DFT results

Formula & Symmetry & System & Method & Remark & Result & observed \\
\hline
monoclinic Cs2Sn4Cl5Br5 & Cm, #8 & - & PET-OMAD-S (machine-learned potential) & - & mean atomic volume 31.4 Å³ per atom & - \\
hexagonal ordered W0.75Mo0.25S2 & P-6m2, #187 & (0001) in-plane biaxial strain of -3% & PBE+D3(BJ) & - & mean atomic volume 16.5 Å³ per atom & - \\
Pt3NiAl4 & R3 & - & PET-MAD-S 1.6 (machine-learned potential) & - & mean atomic volume 14.0 Å³ per atom & - \\
In4PSb3 & Cm & - & GGA-PBEsol & - & a-axis length 14.90 angstrom; length of lattice vector b 4.493 angstrom; length of lattice vector c 7.791 angstrom; ρ 5.531 g cm⁻³; mean nearest-neighbor separation 2.685 angstrom; angle β between the conventional lattice vectors a and c 100.1 degrees & - \\
AuZn2 & I4/mmm & - & GGA-PBEsol & - & minimum optical phonon frequency ω_min at the Γ point (imaginary modes negative) 115.0 cm^-1 & - \\
monoclinic GaAl2B3N6 & Cm, #8 & +1.5% uniaxial strain parallel to [010] & r²SCAN+D3(BJ) & - & calculated minimum vertical band gap 2.678 eV & - \\
trigonal In2AlSb3 & P3m1, #156 & - & GGA-PBEsol & - & E_f -0.08 eV atom⁻¹ & - \\
tetragonal Hg2ZnSe3 & I-4m2, #119 & - & GGA-PBEsol & - & minimum optical phonon frequency ω_min at the Γ point (imaginary modes negative) 19.93 cm^-1 & - \\
rhombohedral ordered Sc0.8In0.2N & R-3m, #166 & -0.75% uniaxial strain parallel to [11-20] & PET-MAD-S 1.6 (machine-learned potential) & - & E_strained − E_unstrained 0.758 meV atom⁻¹; uniaxial normal stress (compression negative) -2.842 GPa & - \\
tetragonal SnZnO2 & P4mm, #99 & - & DFT-LDA & - & mh* (harmonic average over directions) 0.987 m_e & - \\
monoclinic ordered PtGe0.375Si0.625 & Cm, #8 & fixed Ni8Ge3Si5 cell & r2SCAN meta-GGA & - & DOS within ~0.4 eV of EF 0.193 states/eV per atom & - \\
Li2SeO & P63mc & - & DFT-LDA & - & E_f -1.17 eV atom⁻¹ & - \\
AlN & F-43m & +2% biaxial strain in the (111) plane, other dimensions held & GW (G0W0 from PBE) & - & calculated minimum vertical band gap 5.051 eV & AlN (F-43m): smallest direct gap 5.93 eV (film, spectroscopic ellipsometry) \\
monoclinic ordered Cd0.75Zn0.25Se & Pm, #6 & uniaxial strain ∥ [100]: +2.4%, transverse dimensions constant & DFT-LDA & - & mh* (harmonic average over directions) 0.135 m_e; E_strained − E_unstrained 4.534 meV atom⁻¹; uniaxial normal stress (compression negative) 2.313 GPa & - \\
orthorhombic W2MoS9 & Cmmm, #65 & - & PET-OMAD-S (machine-learned potential) & without LO-TO splitting & top zone-centre optical mode 454 cm^-1 & - \\
Sc3InGa2N6 & C2 & - & HSE06 hybrid DFT & - & calculated band gap 2.83 eV & - \\